Calculated properties

TM run on Cr8 V1 (I4/mmm) finished: calculated bandgap = 0.00 eV
DFT (r2SCAN) run on hafnon (hafnium(IV) silicate), iridium dopant on a hafnium site, 1/8 substitution (remark: doubtful) finished: calculated largest energy gap near the Fermi level = 1.761 eV [expt.: undoped HfSiO4 (amorphous): band gap = 6.0 eV]
DFT (LDA) run on tantalum(IV) selenide (Cmce), two-dimensional (2D) nanosheet, 2-layer-thick film finished: work function φ = 5.69 eV [expt.: TaSe2 (P63/mmc): work function = 5.5 eV (film, 4 layers, in-situ ultraviolet photoemission)]
DFT (PBEsol) run on (010) scandium orthovanadate surface (P2/c), 5.2 Å thick layer finished: surface energy γ = 0.17 J/m2
DFT (r2SCAN) run on LaZrTaN3 (P21/m) finished: a = 5.803 Å, lattice constant b = 3.317 Å, c-axis length = 8.569 Å
DFT (r2SCAN) run on Cu5 In1 Zn4 (P4/mmm) finished: DOS within ~0.4 eV of EF = 0.211 states/eV per atom
hybrid DFT (HSE06) run on zinc telluride, rhenium dopant on a zinc site, 1/16 substitution (remark: doubtful: it includes the strain energy of another functional's geometry) finished: substitution energy = 4.83 eV
DFT (r2SCAN) run on B3 Co4 (C2/c), neutral cobalt-on-boron antisite (9-fold site), simulation box of 42 atoms finished: DOS within ~0.4 eV of EF = 0.651 states/eV per atom, near-EF spin polarization = -44.92 %, total magnetic moment per cell = 24.35 μ_B, largest local magnetic moment (spin contribution) = 1.494 μ_B
PET-OMat-S (machine-learned potential) run on Co6 Ge4 Hf1 (P-6m2) finished: formation enthalpy = -0.32 eV atom⁻¹
DFT (LDA) run on B2 Co1 Nb1 (Pnma) finished: DOS within ~0.4 eV of EF = 0.546 states/eV per atom
hybrid DFT (HSE06) run on Ca2Ga2Al5 (P4/mmm), neutral Ga-on-Al antisite (10-fold site), 36-atom cell finished: DOS within ~0.4 eV of EF = 0.272 states/eV per atom
PET-OMat-S (machine-learned potential) run on CaLa2As2 (P4/mbm), (100) surface, 12.0 Å film finished: surface energy γ = 1.06 J/m2